Calculated properties

formula, space group, method, volume [Å³/atom], measured
WMoS₄, "Pmmn, orthorhombic", PBE+D3(BJ), 17.3, -
CsCl-type MgAg, -, PET-MAD-S 1.6 (machine-learned potential), 18.0, volume = 18.16 Å³/atom (diffraction)
Sr6Ca3La5, Pm, DFT-PBEsol, 42.0, -
Sb₂SSeTe, "R3m, rhombohedral", r²SCAN+D3(BJ), 27.7, -
Y₂Pt₂BiSb, "R3m, rhombohedral", PET-OMat-S (machine-learned potential), 24.8, -
YAlGa₂N₄, "R3̄m, rhombohedral", DFT-PBEsol, 10.4, -
HfNb₂Zr₃Zn₆, "Cmm2, orthorhombic", DFT-PBE, 17.9, -
Mg₂ZnO₃, "C2/m, monoclinic", DFT-PBE, 9.8, -
Ta₃Nb₃PN₅, "C2, monoclinic", PET-OMAD-S (machine-learned potential), 11.5, -
Nb₃CN₂, "Amm2, orthorhombic", DFT-r2SCAN, 11.7, -
cubic perovskite BaPbO₃, -, DFT (LDA), 15.4, BaPbO3 (C2/m): volume = 15.47 Å³/atom (diffraction)
Zr₂Au, "I4/mmm, tetragonal", MACE-MPA-0 (machine-learned potential), 21.1, volume = 20.52 Å³/atom (diffraction)
Sr₂TiSnO₆, "I4/m, tetragonal", DFT-PBE, 13.0, -
Hf₂MnCo, "P4/mmm, tetragonal", DFT-PBEsol, 14.9, -
L10 PdPt, P4/mmm, LAK, 16.1, -
Th₂SeS₅, "Pm, monoclinic", r²SCAN+D3(BJ), 26.4, -